Calculated properties

[PBEsol+D3] CdZn₂SSe₂ (P3m1, no. 156), (112̄0) face, 6.0 Å thick layer: calculated smallest valence-to-conduction band gap at the same k-point = 2.152 eV
[revPBE+D3(BJ)] rock-salt LiBr (Fm-3m), (001) surface, 13.5 Å film: calculated smallest valence-to-conduction band gap at the same k-point = 5.335 eV; vs measured: bulk LiBr (Fm-3m): band gap 7.6 eV